When AgCNS in C2/c (under +2.25% shear between [100] and [010]) is calculated with GW (G0W0 from r²SCAN), the calculated band gap is 3.79 eV. In experiments on AgCNS (C2/c), the band gap is 3.4 eV (powder, nanostructure, diffuse reflectance). When CoPtNi in P3m1 (+3% biaxial strain in the (11-20) plane, other dimensions held) is calculated with r2SCAN, the calculated band gap is 0.00 eV. We ran DSH on orthorhombic tridymite (SiO₂) in C222₁ and found that its calculated band gap is 10.62 eV. Measurements on SiO2 (P3221) find an optical gap of 8.5 eV (the onset of absorption, not the exciton's peak, at 80 K, by optical absorption, on a single crystal). When PbSi₃ in Pmmn is calculated with HSE06 (remark: doubtful), the calculated band gap is 0.32 eV. When Co₃Ca₂As₄ in P4mm is calculated with r2SCAN, the calculated band gap is 0.00 eV. We ran HSE06 on NbCsRb₂O₄ in I-42m (under +3% shear between [001] and [100]) and found that its calculated band gap is 4.98 eV. We ran TASK on NbLaS₄ in I4₁/a (same cell size and shape as LaVS₄) and found that its calculated band gap is 1.78 eV. We ran HSE06 on Co2Pt2Cu3 in C2/m and found that its calculated band gap is 0.00 eV. We ran HSE06 on Ge₂SeTe in Pmn2₁ and found that its calculated band gap is 0.80 eV. We ran HISS+SOC on PtRbCsC₂ in P3m1 and found that its calculated band gap is 1.89 eV. We ran HSE06+D3 on Te₂Se in R3m (under biaxial strain of -2.4% in the (0001) plane) and found that its calculated band gap is 0.86 eV. We ran HSE06 on PdS₂Br₆ in P-1 and found that its calculated band gap is 2.11 eV. When La₂CaO₄ in Fd-3m (same cell size and shape as CaLu₂O₄) is calculated with MN15, the calculated band gap is 6.61 eV. We ran PBEsol on W₇Hf₂ in P-3m1 (under biaxial strain of -2% in the (0001) plane) and found that its calculated band gap is 0.00 eV. We ran PBEsol on AuCuNiSr in Pm (+1% biaxial (100) strain at constant perpendicular cell length) and found that its calculated band gap is 0.00 eV. When Fe5Sn in P4/mmm is calculated with MS1, the calculated band gap is 0.00 eV. We ran MS2 on SnTi₄Sb in P-6m2 and found that its calculated band gap is 0.00 eV. When C₂H₉N₄O₄As in Cc (external pressure of 0.5 GPa) is calculated with HSE06+D3(BJ), the calculated band gap is 6.45 eV. We ran PBEsol on In4BN2As3 in R3m and found that its calculated band gap is 0.00 eV. We ran PBEsol on CaLaAuSSe2 in Cmcm (at 8 GPa) and found that its calculated band gap is 1.10 eV. We ran r2SCAN on Al₅Mn₂Sc in I4/mmm and found that its calculated band gap is 0.00 eV. We ran optB88-vdW on C₁₀H₆O₆ in C2/c (external pressure of 1.5 GPa) and found that its calculated band gap is 2.22 eV. We ran HSE06 on BiAgRbCs in P2₁/m and found that its calculated band gap is 1.26 eV. We ran PBEsol+D3 on C22H32Te4 in P-1 and found that its calculated band gap is 0.39 eV. We ran optB86b-vdW on Pd2SeS3 in P21 (-1.6% biaxial strain in the (001) plane) and found that its calculated band gap is 0.18 eV. When Pd₆CrHf in P4/mmm is calculated with WC, the calculated band gap is 0.00 eV. We ran HSE06 on NaLi2Rh3Se6 in R-3 (on the lattice of NaLi2Rh3S6) and found that its calculated band gap is 1.47 eV. When InSbS₃ in Cmc2₁ (same cell size and shape as InSbSe₃) is calculated with PBEsol0, the calculated band gap is 1.83 eV. We ran N12-SX on Zn₆PbTe₇ in R3m and found that its calculated band gap is 1.18 eV. We ran CAM-B3LYP on SnPb₂SSe₂ in P-3m1 and found that its calculated band gap is 2.60 eV. When ZrKCl₃ in P6₃/mmc is calculated with TM, the calculated band gap is 0.00 eV. We ran HSE06 on Ti2TaNbCo12 in P4/mmm and found that its calculated band gap is 0.00 eV.